compound, space group, system, experiment, functional, remark, result
Al1 Ge1 H1 Sr1, "P3m1, no. 156", -, -, DFT (PBEsol), -, effective mass of electrons 0.22 m_0
rock-salt SnS, -, -, SnS (Pnma): bulk modulus = 36.6 GPa (synchrotron powder XRD under pressure), DFT (PBEsol), -, B0 62 GPa
Al-Cu compound Al2Cu, "P-3m1, no. 164", +1.5% biaxial strain in the (11-20) plane, unstrained Al2Cu (I4/mcm): volume = 14.96 Å³/atom (diffraction), PET-OMat-S (machine-learned potential), -, atomic volume 14.9 Å³ per atom
Li2TaNbO6 (lithium tantalum niobium oxide), "R3, no. 146", -, -, PET-OMat-S (machine-learned potential), -, atomic volume 11.6 Å³ per atom
YSc5N6, Pmmm, -0.8% biaxial strain in the (001) plane, -, r2SCAN meta-GGA, -, energy difference ΔE with respect to the unstrained lattice 2.534 meV per atom; average in-plane stress (tensile positive) -3.894 GPa
ordered Ta0.25Nb0.75C, "P-6m2, no. 187", +0.8% biaxial strain in the (0001) plane, -, r2SCAN meta-GGA, doubtful, DOS near EF (about ±0.2 eV) 0.422 states/eV per atom
Mo2SSe3, -, sheet, -, GFN1-xTB (tight binding), -, effective mass of electrons 0.58 m_0
NaCoO2 (sodium cobalt oxide), "Pmmn, no. 59", -, -, WC+U, -, highest spin magnetic moment among all atomic sites 2.829 μB
demicheleite-(I) (BiSI), -, -, -, PBE+D3(BJ), -, effective mass of electrons 0.32 m_0
YNi5, P6/mmm, -, volume = 13.58 Å³/atom (diffraction), DFT (PBEsol), -, atomic volume 13.0 Å³ per atom
beta-MgCl2, P-3m1, +1.5% biaxial strain in the (0001) plane, -, rVV10, -, directional harmonic mean hole mass ⟨1/mh*⟩⁻¹ 1.133 m_0; energy difference ΔE with respect to the unstrained lattice 2.605 meV per atom; average in-plane stress (tensile positive) 1.218 GPa
NbV3O8 (niobium vanadium oxide), "Cm, no. 8", spins alternating (010) planes, -, HSE06 hybrid DFT, -, magnetic moment per atom 0.00 μ_B/atom
ZnSnN2 (zinc tin nitride), "R3m, no. 160", -, -, DFT (PBE), -, lowest Γ-point phonon frequency excluding acoustic modes (imaginary reported as negative) 92.60 cm-1
ordered Hf0.25Ti0.75O2, "Imm2, no. 44", -, -, r2SCAN meta-GGA, doubtful: it includes the strain energy of another functional's geometry, total-energy difference E − E(ordered Cmmm) -0.272 meV per atom
Ni-Pd compound Ni3Pd, "Fm-3m, no. 225", at 4 GPa, "Ni0.75Pd0.25 (alloy, Fm-3m) at ambient pressure: saturation moment per atom = 0.59 μB", DFT (PBEsol), -, magnetic moment per atom 0.54 μ_B/atom
NbMo2N3 (niobium molybdenum nitride), "P-6m2, no. 187", "+1% biaxial strain in the (10-10) plane, other dimensions held", -, DFT (PBEsol), -, DOS near EF (about ±0.4 eV) 0.436 states/eV per atom; energy difference ΔE with respect to the unstrained lattice 5.281 meV per atom; average in-plane stress (tensile positive) 8.619 GPa
galena (PbS), "Fm-3m, no. 225", started as R3m, "volume = 25.86 Å³/atom (120 K, diffraction)", r2SCAN+rVV10, -, atomic volume 26.2 Å³ per atom
CaCd2P2 (calcium cadmium phosphide), "P-3m1, no. 164", at 6 GPa, -, r2SCAN meta-GGA, doubtful, effective mass of electrons 0.37 m_0
K2PtC2 (potassium platinum carbide), "P-3m1, no. 164", -1% biaxial strain in the (0001) plane, -, DFT (PBE), -, atomic volume 23.9 Å³ per atom
WTi3N4 (tungsten titanium nitride), "P-3m1, no. 164", -, -, PET-OMAD-S (machine-learned potential), -, atomic volume 9.6 Å³ per atom
Ca3AsBi, Pm-3m, -, -, DFT (PBEsol), -, density 4.120 g/cm3; average nearest-neighbor distance 2.957 Å; lattice constant a 5.461 Å; average nearest-neighbor distance at the 6-coordinate As site 2.731 Å
wurtzite InAs, "P63mc, no. 186", -, InAs (F-43m): volume = 27.79 Å³/atom (diffraction), PBEsol+D3(BJ), -, atomic volume 27.3 Å³ per atom
C5 Si4 Ti1, "R3m, no. 160", +2.4% biaxial strain in the (11-20) plane, -, MACE-MPA-0 (machine-learned potential), -, energy difference ΔE with respect to the unstrained lattice 15.21 meV per atom; average in-plane stress (tensile positive) 8.780 GPa
GaAlO3 (gallium aluminum oxide), "Cm, no. 8", at 6 GPa, -, MACE-MPA-0 (machine-learned potential), -, atomic volume 9.9 Å³ per atom
AgWO3 (silver tungsten oxide), "Pm-3m, no. 221", -, -, LAK, doubtful: it includes the strain energy of another functional's geometry, enthalpy of formation -1.70 eV/atom
YInAl2O6 (yttrium indium aluminum oxide), "R32, no. 155", -, -, DFT (PBE), -, enthalpy of formation -2.70 eV/atom
IrSb3, Im-3, "+1.6% uniaxial strain along [111], other dimensions held", -, r2SCAN meta-GGA, -, average nearest-neighbor distance 2.645 Å; d_min(Ir–first shell) 2.644 Å; longest Ir bond length in the first coordination shell 2.658 Å
ordered CdSe0.75S0.25, "P-43m, no. 215", +0.5% biaxial strain in the (001) plane, -, DFT (PBE), -, energy difference ΔE with respect to the unstrained lattice 0.093 meV per atom; average in-plane stress (tensile positive) 0.208 GPa
ScAl3B2N6, P3m1, -, -, DFT (PBE), -, directional harmonic mean hole mass ⟨1/mh*⟩⁻¹ 0.771 m_0
fluorite-type CoSi2, Fm-3m, -2% biaxial strain in the (001) plane, -, r2SCAN meta-GGA, -, DOS near EF (about ±0.2 eV) 0.310 states/eV per atom; mean Fermi speed 8.079 10⁵ m/s
As2 Bi2 Nb3 Ta1, "Pmm2, no. 25", -, -, SevenNet-l3i5 (machine-learned potential), doubtful: it relaxed to a cell whose proportions differ from the given one's by over 8%, B0 146 GPa
Al1 As3 Ga3 P1, "Cm, no. 8", +0.8% biaxial strain in the (010) plane, -, GLLB-SC, -, effective mass of electrons 0.09 m_0